compound & symmetry & system & method & remark & cell volume per atom [Å³ per atom] & experimental value \\
\hline
α-Sr$_{2}$CrO$_{4}$ & - & 120° spin-spiral state & DFT (PBEsol) & - & 12.5 & Sr2CrO4 (Pna21): volume = 14.80 Å³/atom (diffraction) \\
orthorhombic V1 W1 Zr1 & Imma & - & DFT (PBEsol) & - & 17.1 & - \\
cubic Ni5 Ti1 & F-43m & - & SOGGA & - & 11.2 & - \\
tetragonal Ba2 Br2 Mg1 S2 & I4/mmm & (001) plane strained biaxially by +3.6% & SevenNet-0 (machine-learned potential) & - & 32.1 & - \\
tetragonal Ge3 Pb1 & P-4m2 & - & BLYP & - & 31.1 & - \\
tetragonal Cr1 Cu2 N1 Zn1 & P4/mmm & (001) plane strained biaxially by -4.5% & DFT (r2SCAN) & doubtful & 11.3 & - \\
Cd2Sn2HgTe5 & P1 & - & PET-OMAD-S (machine-learned potential) & - & 28.3 & - \\
Mo2WN & P63/mmc & - & SevenNet-0 (machine-learned potential) & - & 13.3 & - \\
orthorhombic Co7 Fe1 & Pmmm & - & DFT (r2SCAN) & - & 10.9 & - \\
HfPdNiGa & F-43m & - & rMS-RPBEl & - & 15.0 & - \\
orthorhombic Ni1 Si3 Zr2 & Fmmm & - & MACE-MPA-0 (machine-learned potential) & - & 16.0 & - \\
orthorhombic Cd2 O4 Pt1 & Cmmm & - & MACE-MPA-0 (machine-learned potential) & - & 14.7 & - \\
monoclinic Au2 Bi1 In2 Ni2 Sb1 & Pm & - & DFT (r2SCAN) & - & 20.6 & - \\
cubic Ga1 Mg1 Ni2 & Fm-3m & - & DFT (PBEsol) & - & 12.5 & - \\
Al2TaNbO8 & Cm & -1% biaxial strain in the (100) plane & DFT (r2SCAN) & - & 11.6 & - \\
monoclinic Co1 Hf1 Si2 Zr1 & C2/m & - & DFT (r2SCAN) & - & 15.6 & - \\
orthorhombic Cu1 In2 Na1 Se4 & Aem2 & - & vdW-DF-C09 & - & 27.8 & - \\
rutile ruthenium oxide & - & - & rev-vdW-DF2 & - & 10.6 & volume = 10.46 Å³/atom (diffraction) \\
orthorhombic As4 Ga5 P1 & Imm2 & (001) plane strained biaxially by +3% & DFT (LDA) & - & 22.5 & - \\
monoclinic Ag2 Ge1 Si1 Te4 & C2 & - & DFT (r2SCAN) & - & 32.3 & - \\
MnPt3Ni4 & P4/mmm & -0.5% biaxial strain in the (001) plane & DFT (LDA) & not the ground state; doubtful & 12.0 & - \\
Fe6GaGe & P4/mmm & - & SevenNet-0 (machine-learned potential) & - & 12.1 & - \\
CaYCo & Cmcm & no spin & DFT (r2SCAN) & - & 27.4 & - \\
triclinic C$_{6}$H$_{12}$O$_{6}$Re$_{2}$S$_{2}$ & P-1 & P = 8 GPa & r2SCAN+rVV10 & - & 8.4 & C6H12O6Re2S2 (P-1) at ambient pressure: volume = 11.32 Å³/atom (173 K, diffraction) \\
NbNi5 & C2/m & - & MACE-MPA-0 (machine-learned potential) & - & 12.0 & - \\
rhombohedral Se8 Ta3 W1 & R-3m & - & r2SCAN+rVV10 & - & 22.2 & - \\
tetragonal Al1 Cd1 Rh4 Ti1 Zn1 & P4mm & uniaxial strain ∥ [001]: +2% & DFT (PBEsol) & - & 14.2 & - \\
rhombohedral B5 N1 P2 Sb2 & R3m & - & PET-OMat-S (machine-learned potential) & - & 13.3 & - \\
tetragonal Al9 Ni1 Ru2 Ti4 & P4mm & - & HISS & - & 14.6 & - \\
SnZn4Se5 & I4/mmm & at 5 GPa & DFT (PBEsol) & - & 18.8 & - \\
double perovskite Ba2CdWO6 & - & 6 GPa & DFT (PBEsol) & - & 13.9 & - \\
Nb5V2 & I4/mmm & - & DFT (PBEsol) & - & 16.2 & - \\